Simulation summary

## C40 vanadium disilicide, +2% (11-20) biaxial strain
MACE-MPA-0 (machine-learned potential) results
volume: 13.0 Å³/atom
measured: unstrained VSi2 (P6422): volume = 12.82 Å³/atom (diffraction)

## ordered In0.4Ga0.2Al0.4As in I-4m2
r2SCAN+D3(BJ) results
volume: 24.6 Å³/atom

## B5N3PAs in Imm2
PET-OMAD-S (machine-learned potential) results
volume: 8.2 Å³/atom

## RbIr2As2 in I4/mmm
AM05 results
volume: 22.4 Å³/atom

## BeCdSeTe in I212121
r2SCAN results
volume: 25.1 Å³/atom

## cubic Laves phase HfNi2
r2SCAN+rVV10 results
volume: 13.3 Å³/atom
measured: volume = 13.72 Å³/atom (diffraction)

## hexagonal close-packed ruthenium metal, uniaxial strain ∥ [11-20]: +3%
HSE06 results
volume: 13.4 Å³/atom
measured: unstrained Ru (P63/mmc): volume = 13.57 Å³/atom (diffraction)

## LaAuGa2Al4 in P4/mmm
r2SCAN+SOC results
volume: 19.3 Å³/atom